compound  symmetry  system  method  remark  result  lab value
InGa<sub>2</sub>As<sub>3</sub>  Imm2, orthorhombic  -  AM05  -  ΔH<sub>f</sub> -0.3 eV/atom  -
9R-BaRuO<sub>3</sub>  R-3m, rhombohedral  under uniaxial strain of -3.6% in the [11-20] direction  PBEsol  without LO-TO splitting  highest Γ-point phonon frequency 709 1/cm  unstrained BaRuO3 (9-layer polytype, R-3m): highest zone-centre phonon 625 cm⁻¹ (single crystal, 300 K, Raman scattering)
WMo2  P-1  -1.5% biaxial strain in the (010) plane  r²SCAN  without LO-TO splitting  highest Γ-point phonon frequency 273 1/cm  -
CuAuSn  I4/mmm, tetragonal  -  MS-PBEl  -  average volume per atom 18 Å³/atom  -